Q: What does PBEsol+DMFT give for SnCo2Mn (space group Fm-3m, No. 225) (+3% [110] uniaxial strain)?
A: The largest lasting moment of a d shell in the paramagnet is 3.525 μB and the largest instantaneous moment of a d shell is 3.679 μB.

Task: estimate the HSE06+D3 result for C18H4F4N4S4 (space group P-1, No. 2).
Answer: lattice constant a 4.066 Å, lattice constant b 6.648 Å, lattice constant c 16.30 Å, density 1.871 g/cm³ and mean distance to the nearest neighbour 1.318 Å
In experiments on it, a = 3.855, b = 6.64, c = 16.61 Å (single crystal, single-crystal X-ray diffraction, on the paper's own axes).

Task: estimate the PBEsol result for V3Cd2O8 (space group C2/m, No. 12).
Answer: volume 11.5 Å³/atom

Task: estimate the SOGGA result for SnCr3 (space group Pm-3n, No. 223).
Answer: Poisson's ratio (Hill average) 0.300, longitudinal speed of sound in a polycrystal 6.439 km/s, transverse speed of sound in a polycrystal 3.439 km/s and elastic Debye temperature 484.5 K

Task: estimate the PET-OMAD-S+D3(BJ) (machine-learned potential) result for ilmenite-type magnesium metasilicate ((11-20) biaxial strain, ε = +3%).
Answer: volume 9.1 Å³/atom
When unstrained MgSiO3 (R-3) is measured, the volume is 8.75 Å³/atom (diffraction).

Task: estimate the HSE06 result for AlInTi2 (space group P4/mmm, No. 123).
Answer: volume 17.4 Å³/atom

Q: What does AM05 give for Al2InP2Sb (space group Cm, No. 8)?
A: The volume is 25.0 Å³/atom.

Q: What does PET-OMat-S (machine-learned potential) give for NaLiZnS2 (space group P3m1) (+0.75% biaxial strain in the (0001) plane)?
A: The energy relative to the unstrained cell is 0.704 meV/atom and the mean in-plane stress, positive in tension is 0.793 GPa.

Task: estimate the HSE06 result for Ruddlesden–Popper SRO327 (space group I4/mmm, No. 139) (sheared by +5.4% between the [110] and [001] axes).
Answer: computed band gap 0.00 eV

Q: What does PBEsol give for ZnCo2RuSc4 (space group R-3m, No. 166)?
A: The bulk modulus is 122 GPa.

Q: What does MN12-SX give for Al2NAs (space group Pmma) (on the lattice of Al2NP)?
A: The computed smallest direct gap is 1.087 eV.

Task: estimate the r2SCAN result for BaCu2P2 (space group P4/nmm) (+1.5% biaxial strain in the (001) plane) (remark: doubtful).
Answer: energy relative to the unstrained cell 3.478 meV/atom